{"formula": "Ga5AlN6", "sg": "R3", "xc": "DFT-LDA", "electron effective mass [m₀]": 0.20}
{"formula": "rhombohedral SrZn4S5", "sg": "R-3m", "xc": "DFT (PBEsol)", "cell volume per atom [Å^3/atom]": 17.7}
{"formula": "trigonal InGa5As3Bi3", "sg": "P3m1", "xc": "PET-OMat-S+D3(BJ) (machine-learned potential)", "ΔH_f [eV atom⁻¹]": -0.02}
{"formula": "orthorhombic RuCoPtSi6", "sg": "Imm2", "case": "biaxial ε_∥ = +0.5%, (100) plane", "xc": "CHGNet 0.3.0 (machine-learned potential)", "remark": "doubtful: it relaxed to a cell whose proportions differ from the given one's by over 8%", "ΔE vs. the undeformed cell [meV per atom]": 0.515, "mean biaxial stress (tension positive) [GPa]": 1.134}
{"formula": "Sn3Ge4Si3", "sg": "Cm", "xc": "r2SCAN meta-GGA", "cell parameter a [Å]": 13.75, "b-axis length [Å]": 4.129, "unit-cell parameter c [Å]": 10.12, "mass density [g/cm^3]": 4.841, "mean nearest-neighbour distance [Å]": 2.477, "angle β between the conventional lattice vectors a and c [deg]": 119.3}
{"formula": "trigonal InAlP2", "sg": "P3m1", "case": "constrained to the InAlAs2 lattice", "xc": "PET-MAD-S 1.6 (machine-learned potential)", "compression modulus [GPa]": 48}
{"formula": "Bi2RuAlO6", "sg": "P4/mmm", "xc": "revTPSS", "remark": "doubtful", "average DOS within approximately ±0.2 eV of the Fermi level [states/eV per atom]": 0.265}
{"formula": "HfZrTi2S8", "sg": "P3m1", "xc": "HSEsol", "remark": "doubtful: the step to a band edge, which was taken from another method's bands, may not hold here", "calculated E_g^dir [eV]": 0.998}
{"formula": "nickeline (NiAs)", "sg": "P63/mmc", "case": "at 2.5 GPa", "xc": "DFT (PBE)", "average DOS within approximately ±0.2 eV of the Fermi level [states/eV per atom]": 0.581, "⟨v_F⟩ [10⁵ m/s]": 5.372, "unscreened plasma energy averaged over polarisation directions [eV]": 6.452, "in-plane Drude plasma frequency [eV]": 6.410, "Drude plasma energy ħω_p along the c axis [eV]": 6.533, "directionally averaged resistivity–mean free path product [10⁻¹⁶ Ω m²]": 8.264}
{"formula": "WSSe", "case": "sheet, +0.75% biaxial strain in its plane", "xc": "HSE06 hybrid DFT", "remark": "doubtful", "E_vac − E_VBM [eV]": 6.18}
{"formula": "Mn3PtN", "sg": "R-3m", "xc": "SevenNet-0 (machine-learned potential)", "cell volume per atom [Å^3/atom]": 12.3, "experiment": "Mn3PtN (Pm-3m): volume = 12.53 Å³/atom (diffraction)"}
{"formula": "trigonal Zr4Al2CN", "sg": "P-3m1", "case": "[11-20] axis strained uniaxially by -4.5%", "xc": "PW91", "average DOS within approximately ±0.2 eV of the Fermi level [states/eV per atom]": 0.376}
{"formula": "trigonal TaWCrC", "sg": "P-3m1", "xc": "r2SCAN meta-GGA", "average DOS within approximately ±0.2 eV of the Fermi level [states/eV per atom]": 0.722}
{"formula": "Ba2LaNbO6", "sg": "Fm-3m", "xc": "DFT (PBE)", "calculated E_g^dir [eV]": 3.078}
{"formula": "trigonal CuI", "sg": "P3m1", "case": "biaxial ε_∥ = +1%, (0001) plane", "xc": "r²SCAN+D3(BJ)", "directionally averaged hole effective mass (harmonic mean) [m₀]": 0.737, "ΔE vs. the undeformed cell [meV per atom]": 1.090, "mean biaxial stress (tension positive) [GPa]": 0.755, "experiment": "unstrained CuI (γ, F-43m): hole mass = 1.4 m_e"}
{"formula": "tetragonal MgSnZn2O4", "sg": "P-42m", "xc": "DFT (PBE)", "remark": "doubtful", "electron effective mass [m₀]": 0.42}